First-principles data

crystal  space group  case  method  remark  result  observed
SrCu2Sn2  No. 139  -  r2SCAN  -  calculated density 6.69 g/cc; energy above the lowest-energy combination of other phases 25 meV per atom; cohesive energy Ec 3.57 eV/atom; total DOS at the Fermi energy 0.31 per eV per atom  -
Fe6AlGe  No. 123  (112)-oriented surface  r2SCAN  -  work function φ 4.69 eV  -
monoclinic K2TeBr6  -  -  r2SCAN+rVV10  -  ΔEf -1.16 eV/atom  -
BaSrSiSe4  No. 11  (011)-oriented surface  r2SCAN+rVV10  -  surface energy 0.39 J m⁻²  -
half-Heusler MnPtSn  -  -  PBEsol+DMFT at 600 K with a fixed double counting, paramagnetic  -  energy gap from paramagnetic DMFT 0.0 eV; maximum root-mean-square z component of the instantaneous local moment in DMFT 4.01 Bohr magnetons; largest persistent on-site moment along one axis in the paramagnetic DMFT solution 3.90 Bohr magnetons  -
Ba2Mg(CO3)3  No. 159  (10-12)-oriented surface  r2SCAN  perhaps lowered by a distortion  surface energy 0.62 J m⁻²  -
Mn3Fe  No. 47  -  r2SCAN  -  energy gain of noncollinear order over the lowest collinear state 0.0 meV per magnetic atom; stabilisation energy of non-collinear magnetic order at fixed crystal structure 0.0 meV per magnetic atom; noncoplanar energy gain ΔE vs. the lowest collinear or coplanar spin arrangement 0.0 meV per magnetic atom; stabilization energy of the most stable spin configuration found, collinear or not, relative to the trial's own configuration 0.0 meV per magnetic atom; net moment per magnetic atom from an unconstrained noncollinear calculation 1.40 Bohr magnetons; μ₀M (noncollinearity allowed) 1.23 T  -
NaBa2N  No. 160  -  r2SCAN, harmonic  -  lowest zone-centre optical mode frequency calculated with r2SCAN (negative if imaginary) 28 cm-1; highest q = 0 phonon frequency from the analytic part of the r2SCAN dynamical matrix 324 cm-1; lowest wavenumber of the cell-doubling phonons calculated with r2SCAN (negative if imaginary) 8 cm-1; phonon ω_min (r2SCAN, negative if imaginary, else 0) 0 cm-1; highest phonon frequency calculated with r2SCAN 338 cm-1; r²SCAN mean phonon frequency 117 cm-1  -
WAl  No. 129  -  r2SCAN  -  ΔEf -0.12 eV/atom  -
Ag8Se  Cmmm  -  r2SCAN  -  theoretical VBM–CBM gap 0.00 eV  -
Ba2MoO5  P1  -  G0W0@r2SCAN (with r2SCAN's spin-orbit coupling added)  -  theoretical spin-orbit-corrected G0W0 minimum direct gap 5.19 eV; theoretical difference between the direct and fundamental band gaps (G0W0+SOC) 0.09 eV  -
Sr3GeBr2  No. 71  -  r2SCAN  -  magnetic moment 0.00 μ_B/atom  -
C16H12N2ClF  No. 2  (010)-oriented surface  r2SCAN+rVV10  -  surface energy 0.12 J m⁻²  -
α-AgSbS2  No. 15  -  the RPA on the volume (on r2SCAN's orbitals)  -  RPA equilibrium volume 23.54 Å3/atom  volume 23.17 Å³/atom (diffraction)
KCrF6  No. 148  -  r2SCAN+U  -  mean atomic volume 13.8 Å3/atom  -
monetite (CaHPO4)  No. 1  -  r2SCAN  -  ΔEf -2.59 eV/atom  CaHPO4 (P-1): formation enthalpy -435 kcal/mol, or -2.69 eV/atom (298 K)